First-principles data

## K3NpMo2O10 (space group P-1)
r²SCAN+U results
cell volume per atom: 17.7 Å3/atom

## NiPdPtAu (space group P4mm, no. 99)
r2SCAN meta-GGA results
cell volume per atom: 14.7 Å3/atom

## La₃Rh₈Pd (space group R-3m, no. 166)
r2SCAN meta-GGA results
cell volume per atom: 18.2 Å3/atom

## Ge₂ON₂ (space group Cc, no. 9)
r2SCAN meta-GGA results
cell volume per atom: 13.1 Å3/atom
lab value: Ge2ON2 (Cmc21): volume = 13.68 Å³/atom (diffraction)

## NaAuTe (space group P6₃/mmc, no. 194)
r²SCAN+rVV10 results
cell volume per atom: 25.7 Å3/atom
lab value: volume = 25.54 Å³/atom (diffraction)

## Ti₂Ni₃Ir₃ (space group Pmmm, no. 47)
r2SCAN meta-GGA results
cell volume per atom: 12.9 Å3/atom

## KHg3F7 (space group C2/m)
r2SCAN meta-GGA results
cell volume per atom: 16.1 Å3/atom

## Sr₁₃Ni₂ (space group P-1, no. 2)
r2SCAN meta-GGA results
cell volume per atom: 48.8 Å3/atom